Nb3Te (No. 223) by DFT (LDA) => volume per atom 17.3 Å^3/atom
V4GePN2 (No. 187) by hybrid DFT (HSE06) => volume per atom 11.0 Å^3/atom
Co2PdSn4 (No. 166), +1.5% biaxial strain in the (0001) plane by MACE-MPA-0 (machine-learned potential) => volume per atom 19.7 Å^3/atom
cubic BaSnO3 (Pm-3m) by r2SCAN+SOC => volume per atom 14.1 Å^3/atom; vs experiment: volume = 13.87 Å³/atom (diffraction)